Simulation summary

| compound | space group | theory | remark | formation energy per atom [eV/atom] | expt. |
|---|---|---|---|---|---|
| Pd3Au | I4/mmm | PET-OMat-S (machine-learned potential) | - | -0.1 | - |
| Pt2PdNiSi4 | Pm | DFT (PBE) | - | -0.6 | - |
| Cs2Fe2Ta4O13 | C2/m | PBE+U | - | -2.9 | - |
| YBiTeSe | R3m | SevenNet-l3i5 (machine-learned potential) | - | -0.8 | - |
| 3C-SiC | F-43m | DFT-LDA | - | -0.3 | formation enthalpy -73.1 kJ/mol (give or take 0.033, at 298 K) |
| Cs2AgBiSb2 | P-4m2 | RPBE | - | -0.4 | - |
| TiGeSi | Fdd2 | r2SCAN+SOC | doubtful: it includes the strain energy of another functional's geometry | -0.4 | - |
| WMo3O8 | R-3 | LAK | doubtful: it includes the strain energy of another functional's geometry | -2.1 | - |